First-principles data

HSE12 predicts that a neutral vacancy on the Al sublattice (V_{Al}) (site 2 of 3) in ordered Ga0.25Al0.75N (P-1) (supercell of 32 atoms) (remark: doubtful: the moment doesn't fit the electron count, so bands are partly filled on this k-mesh) has a theoretical widest gap near the Fermi level of 2.956 eV, a theoretical gap between filled and empty levels of 0.000 eV, a net spin moment of the cell of 0.771 μB and a largest spin moment on one atom of 0.396 μB. Experimentally, Ga0.25Al0.75N (alloy, wurtzite, P63mc) has a band gap of 5.25 eV (film, 300 K, deep-UV photoluminescence). HSE06 gives a (100)-oriented surface of CuZn3Ga (Cmcm) (4.3 Å thick film) a theoretical band gap of 0.0 eV. r2SCAN gives a Rh substitutional on Pt (Rh_{Pt}) (site 2 of 2) in SnPt4S10 (P-1) (substitution level 1/8) (remark: doubtful: it includes the strain energy of another functional's geometry) a substitution energy of 0.4 eV. PBEsol predicts that Mg substituting for Al (next to 9 Al and 3 Mn) in gamma2-Mn5Al8 (R3m) (1 in 16) has a substitution energy of 1.4 eV. WC predicts that a (001) slab of Cu2Al (slab thickness of about 11 Å) has a theoretical band gap of 0.0 eV. HSE12s predicts that a Cl substitutional on O (Cl_{O}) (3-fold site) in Mn5O8 (R-3m) (substitution level 1/16) has a net spin moment of the cell of 39 μB and a largest spin moment on one atom of 4.367 μB. rev-vdW-DF2 gives V2Mo2S4TeSe3 (Pm) a mean distance from Te to its 3 nearest neighbours of 2.720 Å and a mean distance from Se to its 3 nearest neighbours of 2.517 Å. HSE06 predicts that the (001) surface of Ti3MoRh (Cmcm) (6.6 Å film) has a density of states within about 0.2 eV of the Fermi level of 0.580 states/eV per atom. HSE06 gives Te substituting for S in zinc-blende ZnS (F-43m) (1 in 16) a theoretical widest gap near the Fermi level of 3.079 eV and a theoretical gap between filled and empty levels of 3.079 eV. Experimentally, undoped ZnS (sphalerite, F-43m) has a band gap of 3.6 eV (at Γ). GFN1-xTB (tight binding) gives a neutral vacancy on the Si sublattice (V_{Si}) (site 2 of 5) in GeSi2 (P-4m2) (supercell of 48 atoms) a theoretical gap between filled and empty levels of 0.000 eV. PBEsol gives BaSbO3 (C2/m) an energy of formation of -2.2 eV per atom. LDA gives a (001)-oriented surface of W2Mo (Cmcm) (6.7 Å thick film) (remark: doubtful: it includes the strain energy of another functional's geometry) a surface energy of 3.8 J/m². r2SCAN gives a S substitutional on Te (S_{Te}) in Pd3Te4 (Fd-3m) (x_S = 3.12%) a density of states within about 0.4 eV of the Fermi level of 0.530 states/eV per atom. r2SCAN predicts that V substituting for Ga in wurtzite GaN (P63mc) (1 in 24) has a net spin moment of the cell of 2 μB. HSEsol gives the (100) surface of MgGa2GeO6 (C2/c) (8.3 Å film) (remark: doubtful: it includes the strain energy of another functional's geometry) a surface energy of 0.3 J/m². HSE06 predicts that a (010)-oriented surface of CsRbPb2Bi2 (Imm2) (14.0 Å thick film) has an ionization potential of 3.7 eV. r2SCANh gives In2Al2PAs3 (P-4m2) a theoretical widest gap near the Fermi level of 1.845 eV and a theoretical gap between filled and empty levels of 1.845 eV. r2SCAN+D3(BJ) predicts that an I substitutional on Se (I_{Se}) (next to 3 Hf) in Hf3TiSe6Te2 (P2/m) (substitution level 1/24) has a density of states within about 0.4 eV of the Fermi level of 0.331 states/eV per atom. r2SCAN gives a freestanding sheet of CdZn2Se3 a lattice constant a of 4.189 Å, a lattice constant b of 12.69 Å and a height between the outermost atoms of 3.186 Å. LDA gives Y7Co2Te2 (Imm2) a density of states within about 0.4 eV of the Fermi level of 0.939 states/eV per atom. HISS predicts that Zr2TaNbNi4Ge8 (I4mm) (remark: doubtful: it includes the strain energy of another functional's geometry) has an energy of mixing from ZrNbNi2Ge4 and ZrTaNi2Ge4 in the P4mm structure of 29.08 meV/atom. PBEsol gives a neutral Se interstitial in In3SbSe2 (I4/mmm) (30-atom cell) a density of states within about 0.4 eV of the Fermi level of 0.340 states/eV per atom. MACE-MPA-0 (machine-learned potential) gives BaFeTeO6 (P312) an elastic constant C44 of 27.64 GPa, a Poisson's ratio (Hill average) of 0.278, a longitudinal speed of sound in a polycrystal of 4.772 km/s, a transverse speed of sound in a polycrystal of 2.648 km/s and an elastic Debye temperature of 349.3 K. PET-OMat-S (machine-learned potential) gives NiSbO2 (C222_1) a volume of 14 Å³ per atom.